Calculated properties

formula & symmetry & case & method & remark & result & experiment \\
\hline
Au$_{2}$GaAlO$_{4}$ & Pmma & - & BLYP+D3 & - & mean atomic volume 12.1 A^3/atom & - \\
Rb$_{2}$SnMg$_{2}$Te$_{4}$ & C2/m & - & MS0 & - & hole effective mass (harmonic mean over directions) 0.660 m_0 & - \\
KRbCa$_{2}$AsSb & P4mm & - & DFT (r2SCAN) & - & min. optical phonon freq. at Γ (imag. as negative) 44.49 cm-1; mean electronic dielectric constant ε$_{∞}$ 5.357; n$_{∞}$ (orientational average) 2.315 & - \\
defect chalcopyrite ZnGa2Te4 & I-4 & - & hybrid DFT (HSE06) & - & calculated bandgap energy 1.88 eV & band gap 1.35 eV (defect chalcopyrite, 298 K, structure assignment uncertain) \\
FrAgO$_{2}$ & Cmcm & - & DFT (r2SCAN) & - & E$_{form}$ -0.73 eV atom⁻¹ & - \\
Al2GaAs3 & R3 & - & DFT (r2SCAN) & - & min. optical phonon freq. at Γ (imag. as negative) 70.72 cm-1; mean electronic dielectric constant ε$_{∞}$ 9.088; n$_{∞}$ (orientational average) 3.015 & - \\
NbAl & P4/nmm & - & DFT (r2SCAN) & - & phonon-limited basal-plane resistivity at 300 K 28.59 μΩ-cm; phonon-limited electrical resistivity ρ$_{c}$ at 300 K 43.65 μΩ-cm; total EPC strength λ 0.657; conduction-electron mean free path at 300 K 3.391 nm & - \\
CaScNi2Al4 & Amm2 & on the lattice of YScNi2Al4 & HISS+SOC & - & calculated bandgap energy 0.00 eV & - \\
Ag2GeS2Te & Cmc21 & - & DFT (PBEsol) & - & mean atomic volume 24.3 A^3/atom & - \\
Ba10CaLa & I4/mmm & +2% biaxial strain in the (100) plane, other dimensions held & DFT (PBEsol) & without LO-TO splitting & highest-frequency Γ mode without LO–TO splitting 113 cm-1 & - \\
ordered W$_{0.5}$Mo$_{0.5}$S$_{2}$ & P$\bar{6}$m2 & - & r2SCAN+D3(BJ) & - & cell length a 3.169 angstrom; unit cell dimension c 12.36 angstrom; mass density 6.306 g/cm3; mean NN distance 2.403 angstrom; shortest center-to-vertex distance in the S coordination polyhedron 2.400 angstrom; maximum first-shell S–neighbour separation r$_{max}$ 2.405 angstrom & - \\
Zr3WIn2C2 & P3m1 & - & TM & - & mean atomic volume 17.0 A^3/atom & - \\
Zn$_{5}$SSe$_{2}$Te$_{2}$ & R3m & - & Stillinger-Weber (force field) & - & mean atomic volume 24.6 A^3/atom & - \\
Si$_{3}$C & Imm2 & - & TPSS & - & mean density of states in a window of roughly ±0.2 eV centred on E$_{F}$ 0.115 states/eV per atom & - \\
SrGeF$_{6}$ (strontium hexafluorogermanate) & Fm$\bar{3}$m & - & DFT (LDA) & - & mean electronic dielectric constant ε$_{∞}$ 1.864; n$_{∞}$ (orientational average) 1.365; birefringence (n$_{e}$ − n$_{o}$) 0.000 & - \\
MgZn2AsClI2 & Pm & - & PET-MAD-S 1.6 (machine-learned potential) & without LO-TO splitting & highest-frequency Γ mode without LO–TO splitting 313 cm-1 & - \\
wurtzite beryllium sulfide & - & under biaxial strain of +2% in the (0001) plane & DFT (r2SCAN) & - & lattice strain Δd/d$_{0}$ of the (0001) planes -0.644 % & - \\
CrNiP & P-62m & - & PBEsol+SOC & - & total magnetic moment per atom 0.85 μ_B/atom & CrNiP (Pnma): net moment 0.272 μB/atom (with 9.7% by weight of a second CrNiP phase, at 4.2 K, from an Arrott plot of magnetisation, on a polycrystal) \\
CuAuCdSiTe4 & I-4 & - & PET-OMAD-S (machine-learned potential) & - & bulk modulus B$_{0}$ 53 GPa & - \\
MgY$_{4}$Se$_{7}$ & Cm & under uniaxial strain of +3% in the [010] direction, other dimensions fixed & DFT (PBEsol) & - & min. optical phonon freq. at Γ (imag. as negative) 42.40 cm-1 & - \\
Cr$_{2}$Ni & Fmmm & at the lattice parameters of Nb$_{2}$Ni & HSEsol & - & min. optical phonon freq. at Γ (imag. as negative) -161.5 cm-1 & - \\
AgBiOSe & P4/nmm & under biaxial strain of +1.5% in the (110) plane & DFT (LDA) & - & ΔE vs. the undeformed cell 3.913 meV atom⁻¹; average of the two in-plane principal stresses (tension taken as positive) 2.232 GPa & - \\
AgMn$_{2}$InTe$_{4}$ & I$\bar{4}$2m & under biaxial strain of +0.75% in the (001) plane & mBJ & - & largest atomic spin magnetic moment 4.180 Bohr magnetons & - \\
Rh$_{3}$PdGa$_{2}$ & P$\bar{3}$m1 & - & PBEsol+DMFT & - & calculated bandgap energy 0.00 eV & - \\
FeAs$_{2}$O & Pmc2$_{1}$ & under uniaxial strain of -3.6% in the [100] direction & HSE06+D3(BJ) & - & largest atomic spin magnetic moment 3.500 Bohr magnetons & - \\
InGa$_{3}$AsSb$_{3}$ & Pm & - & hybrid DFT (HSE06) & - & E$_{form}$ -0.25 eV atom⁻¹ & - \\
Li$_{2}$CuBi & Cmcm & - & hybrid DFT (HSE06) & - & mean atomic volume 20.0 A^3/atom & - \\
CsAlSi & P$\bar{6}$m2 & - & optB88-vdW & - & mean atomic volume 32.9 A^3/atom & - \\
Y2Fe4Si3Ge & Amm2 & +1.2% biaxial strain in the (001) plane & DFT (PBEsol) & - & mean density of states in a window of roughly ±0.2 eV centred on E$_{F}$ 0.875 states/eV per atom; ΔE vs. the undeformed cell 2.940 meV atom⁻¹; average of the two in-plane principal stresses (tension taken as positive) 2.900 GPa & - \\
MoO3 & P63 & +1.2% biaxial strain in the (10-10) plane & PET-OMat-S (machine-learned potential) & - & mean atomic volume 12.8 A^3/atom & unstrained MoO3 (Pnma): volume 12.68 Å³/atom (diffraction) \\
Cs$_{4}$Ba$_{3}$SrBi$_{4}$ & I$\bar{4}$2m & - & PBE0+SOC & - & v$_{t}$ (polycrystal) 1.048 km/s; Debye temperature from elastic constants 91.87 K & - \\
BeHgZnSe3 & Imm2 & - & DFT (r2SCAN) & - & mean atomic volume 22.8 A^3/atom & - \\